Calculated properties

Mg2GeSiN4 (P2_1) by HSE06@PBE -> calculated widest gap near the Fermi level 4.856 eV, calculated gap between filled and empty levels 4.856 eV
Ge5SiN8 (Pm), neutral Ge vacancy (site 3 of 5), 28-atom cell by PBEsol -> calculated widest gap near the Fermi level 1.723 eV, calculated gap between filled and empty levels 0.000 eV
NbO2 (I41/a) by PBEsol -> calculated widest gap near the Fermi level 1.534 eV, calculated gap between filled and empty levels 0.147 eV [lab value: NbO2 (distorted rutile (low-temperature tetragonal), I41/a): band gap = 0.57 eV (film, 20 nm, FTIR reflectance and transmittance)]
NaCl-type RbI, neutral vacancy on the I sublattice, 32 atoms/cell by PBE -> calculated widest gap near the Fermi level 3.188 eV, calculated gap between filled and empty levels 0.000 eV [lab value: undoped RbI (Fm-3m): band gap = 5.8 eV]